Simulation summary

ordered NbMoS2.5Se1.5 (P3m1) by PBE+D3(BJ) (remark: doubtful) => density of states within about 0.4 eV of the Fermi level 0.373 states/eV per atom
ZrSiO4 (Cmmm) by GW (G0W0@PBE) => calculated band gap 3.2 eV; vs experiment: ZrSiO4 (I41/amd): band gap 7.1 eV (estimate from synchrotron-excited luminescence spectra)
CaTiB4C4 (P4/m) by vdW-DF => density of states within about 0.2 eV of the Fermi level 0.137 states/eV per atom
Hf4Co7Ge6 (Im-3m), +2.4% (110) biaxial strain by DFT-PBEsol => density 10.79 g/cm³, mean distance to the nearest neighbour 2.473 Å, shortest distance from Co to its first shell of neighbours 2.368 Å, longest distance from Co to its first shell of neighbours 2.539 Å, strain normal to the (110) plane -1.382 %
TiV2NbO8 (Immm) by DFT (LDA) (remark: doubtful: it includes the strain energy of another functional's geometry) => energy of formation -2.9 eV/atom
ordered PbHf0.5Ti0.5O3 (P4mm) by mBJ (remark: doubtful) => mean electron mass 1.41 m_e
ordered W0.75Mo0.25SSe (Pm), +0.75% uniaxial strain parallel to [010] by DFT (LDA) => hole mass (harmonic mean over directions) 0.773 m_e
Li2GeMoS6 (R-3) by DFT-PBEsol => energy of formation -0.5 eV/atom